At the r²SCAN level, Ba8NiNb7O28 (Cm) (remark: the magnetic order is undecided) shows a total magnetic moment per atom of 0.11 μ_B/atom.
Experimentally, MgGeN2 (Pna21) has a band gap of 4.28 eV (film, optical transmittance). At the HSE06 level, orthorhombic magnesium germanium nitride (Pna21) shows a computed lowest direct bandgap of 4.14 eV.
At the r2SCAN+U level, LaY7Cr8Te8O48(10-1-2) (P-1) (remark: may be polar) shows a surface energy σ of 1.33 J/m².
According to r²SCAN, Zr6N5 (C2/m) has a surface energy of the most stable facet and termination of 1.56 J/m².
According to r²SCAN, zinc aluminum selenide (I-4) has an ion-clamped dielectric constant (r²SCAN) of 5.71.
According to r2SCAN (on a learned potential's structures, which DFT didn't relax again where its forces were small, with any size correction from that potential's own relaxations), calcium metavanadate (C2/m) (remark: here with no correction for the supercell's size) has an Em (H_i, 3D) of 0.945 eV.
At the the study of doping limits (r2SCAN, against HSE06's band edges) level, Sr2P2S6 (P21/c) shows an n-type pinning energy below the CBM of 1.248 eV.
At the r²SCAN level, Ni5Cu4 (P-3m1) (remark: the magnetic order is undecided) shows a maximum magnetic moment on an individual atom of 0.83 μ_B, a μ_0M_s of 0.41 T, a Fermi-level spin polarization magnitude of 62 % and an energy by which FM order is favored over the best competing order of 1 meV per magnetic atom.
According to the study of adsorption in HSE06+D4 (starting from r2SCAN's structures), the (010) surface of La5Cu6 (Cmmm) (remark: on one of two sides that nearly tie) has a ΔE_H* (HSE06+D4) of -0.74 eV.
At the HSE06 level, PdSi15C16 (I-42m) shows a computed electronic band gap of 0.68 eV.
At the HSEsol level, hafnium tungstate (C2/c) shows a total magnetic moment per atom of 0.00 μ_B/atom.
According to r²SCAN, the (3-2-12) surface of Sr7ZrSi6O21 (R-3) (remark: may be polar) has a surface energy σ of 1.55 J/m².